Simulation summary

We ran revTPSS on rock-salt hafnium nitride (uniaxial [111] strain of +1.2%) and found that its mean density of states in a window of roughly ±0.2 eV centred on E_F is 0.303 states/eV per atom, its avg. Fermi velocity v_F is 10.78 10⁵ m/s, its energy difference ΔE with respect to the unstrained lattice is 1.622 meV atom⁻¹ and its uniaxial stress (tension positive) is 3.787 GPa.
We ran MVS on CaBi2ZrO6 (R3) and found that its hole eff. mass (directional harmonic avg.) is 2.871 m0 and its median optical transition energy E_med is 7.013 eV.
When Cd₂Zn₂Hg₂S₃Se₃ (P1, triclinic) (P1-type order, 75% pairs of dissimilar atoms) is calculated with Stillinger-Weber (force field), the polycrystalline shear wave velocity is 2.183 km s⁻¹ and the Debye temperature from elastic wave velocities is 249.7 K.
We ran rev-vdW-DF2 on GaAlNBi (Pmn2₁, orthorhombic) and found that its ΔE_f is -0.17 eV per atom.
We ran LDA on Ba₃OS₂ (P-3m1, trigonal) (P-3m1-type order, 17% pairs of dissimilar atoms) (remark: doubtful: it includes the strain energy of another functional's geometry) and found that its energy per atom referenced to the P-3m1-ordered phase with 33% unlike pairs is -0.741 meV atom⁻¹.
When RuRh₂In₃ (I4/mmm, tetragonal) (I4/mmm-type order, 56% pairs of dissimilar atoms) is calculated with PET-MAD-S 1.6 (machine-learned potential), the E − E(P4/mmm ordering) is -15.99 meV atom⁻¹.
We ran r2SCAN on In3GaN4 (R-3m) and found that its cell volume per atom is 11.9 Å³ per atom.
When ordered Hf₀.₅Zr₀.₅Pd₃ (P4/mmm, tetragonal) is calculated with PET-OMat-S (machine-learned potential), the cell volume per atom is 16.2 Å³ per atom.
When La₂PbZrO₆ (R3, rhombohedral) is calculated with r2SCAN, the ΔE_f is -3.22 eV per atom.
We ran HSE06 on ordered HgS₀.₇₅Se₀.₂₅ (P3m1, trigonal) and found that its calculated band gap E_g is 0.00 eV.
When Bi₂Sb₂O₃ (R-3m, rhombohedral) is calculated with rev-vdW-DF2, the volumetric mass density is 8.143 g cm⁻³, the mean distance to the closest neighbouring atom is 2.528 Å, the cell parameter a is 3.757 Å, the lattice parameter c is 35.50 Å and the average distance from the O site to its first coordination shell is 2.492 Å.
When TiAlB4 (P6/mmm) (-1.5% biaxial strain in the (11-20) plane) is calculated with r2SCAN, the cell volume per atom is 8.3 Å³ per atom.
When Ca₂GaTe₄ (P2₁/m, monoclinic) is calculated with r2SCAN, the cell volume per atom is 31.3 Å³ per atom.
When MoCr4In (F-43m) is calculated with PET-OMat-S (machine-learned potential), the cell volume per atom is 13.7 Å³ per atom.
When C6H2Br4 (P21/c) is calculated with r2SCAN+D3(BJ), the electron effective mass m* is 1.41 m0.
When iron(II) oxide (FeO) (I4/mmm, tetragonal) is calculated with HSE03 (remark: not the ground state), the maximum atom-resolved spin moment is 3.694 μ_B. Measurements on FeO (Fm-3m) find an ordered moment of 4.03 μB (for Fe, for the composition Fe₀.₉₉O, at 8 K, by neutron diffraction, on a powder).
When CdBr₃ (C2, monoclinic) is calculated with PBEsol, the ΔE_f is -0.76 eV per atom.
We ran evGW0@r2SCAN on 2H-YCuO2 (P63/mmc) (+2.4% biaxial strain in the (10-10) plane, other dimensions held) and found that its calculated minimum direct energy gap is 4.031 eV.
We ran mTASK on ordered Cs₀.₅K₀.₅Te₀.₅Se₀.₅ (P3m1, trigonal) (uniaxial [11-20] strain of +2.4%) and found that its calculated band gap E_g is 2.09 eV.
When ordered Mg₂Zn₀.₅Hg₀.₅As₂ (P3m1, trigonal) (uniaxial [0001] strain of -1.5%) is calculated with HSE06, the average transverse strain is 0.317 %.
When Fe₄CoNi₃ (Fmm2, orthorhombic) is calculated with MEAM (force field) (remark: not the ground state), the cell volume per atom is 11.5 Å³ per atom.
We ran WC on K₄AuI₂Cl (Imma, orthorhombic) and found that its electron effective mass m* is 0.83 m0.
We ran LDA on ferrous pyrophosphate (Fe₂P₂O₇) (C2/m, monoclinic) (remark: doubtful: the gap is so narrow that the bands may be crossed or inverted) and found that its calculated band gap E_g is 0.04 eV.
We ran r2SCAN on In₅AlAs₂P₄ (P1, triclinic) and found that its hole eff. mass (directional harmonic avg.) is 0.217 m0.